Calculated properties

Task: estimate the DFT-PBEsol result for trigonal Pb3Si5C4 (space group P3m1).
Answer: lattice parameter along the a axis 3.357 angstrom, c 20.83 angstrom, mass density 6.617 g cm⁻³, mean NN distance 2.066 angstrom, minimum first-shell distance around C 1.630 angstrom and first-shell C bond distance (max.) 1.847 angstrom

Q: What does PET-OMAD-S (machine-learned potential) give for tetragonal Li2AgBi (space group P4/mmm) (P4/mmm-type order, 67% pairs of dissimilar atoms)?
A: The cell volume per atom is 18.7 Å3/atom.
Experiment gives Li2AgBi (F-43m) a volume of 19.10 Å³/atom (diffraction).

Q: What does PET-OMAD-S (machine-learned potential) give for monoclinic Zn3CdS2SeTe (space group Cm) ((001) in-plane biaxial strain of +0.5%)?
A: The cell volume per atom is 23.5 Å3/atom.

Task: estimate the PBE0 result for tetragonal KLiH2S2 (space group P-4m2) (4 GPa).
Answer: calculated smallest valence-to-conduction band gap at the same k-point 5.056 eV

Task: estimate the MACE-MPA-0+D3(BJ) (machine-learned potential) result for trigonal SnGeSi2O8 (space group P3) (6 GPa).
Answer: cell volume per atom 16.2 Å3/atom

Task: estimate the DFT (LDA) result for rutile tin(IV) oxide (space group P4_2/mnm) (biaxially strained by +1.5% in the (001) plane, cell otherwise fixed) (remark: without LO-TO splitting).
Answer: highest Γ-point phonon frequency 709 cm⁻¹
When unstrained SnO2 (rutile, P42/mnm) is measured, the highest zone-centre phonon is 782 cm⁻¹ (single crystal, B2g).

Task: estimate the DFT (LDA) result for delta-hafnium(III) nitride ((001) in-plane biaxial strain of -3%).
Answer: DOS near E_F (about ±0.2 eV) 0.277 states/eV per atom, average band velocity magnitude at E_F 11.46 10⁵ m/s, energy difference ΔE with respect to the unstrained lattice 54.53 meV atom⁻¹ and average in-plane stress (σ_xx + σ_yy)/2 (tensile > 0) -28.12 GPa

Task: estimate the SevenNet-l3i5 (machine-learned potential) result for CuAl5Se8 (space group F-43m).
Answer: wavenumber of the lowest-lying optical phonon at the Brillouin zone centre (negative if imaginary) 78.52 cm⁻¹

Task: estimate the WC result for cubic AgCuPdAl (space group F-43m).
Answer: DOS near E_F (about ±0.2 eV) 0.324 states/eV per atom and average band velocity magnitude at E_F 10.80 10⁵ m/s

Task: estimate the PET-MAD-S 1.6 (machine-learned potential) result for monoclinic ZrWN (space group Cm).
Answer: cell volume per atom 13.7 Å3/atom

Task: estimate the DFT-PBEsol result for zincblende manganese mononitride (space group F-43m) (biaxially strained by +2% in the (110) plane, cell otherwise fixed).
Answer: wavenumber of the lowest-lying optical phonon at the Brillouin zone centre (negative if imaginary) 469.3 cm⁻¹

Q: What does DFT-PBEsol give for galena (lead monosulfide)?
A: The lattice parameter along the a axis is 5.905 angstrom, the mass density is 7.720 g cm⁻³, the mean NN distance is 2.952 angstrom, the minimum first-shell distance around S is 2.952 angstrom and the first-shell S bond distance (max.) is 2.952 angstrom.
In the lab, PbS (Fm-3m) shows a = 5.92 Å (galena) and a density of 7.6 g/cm³ (galena).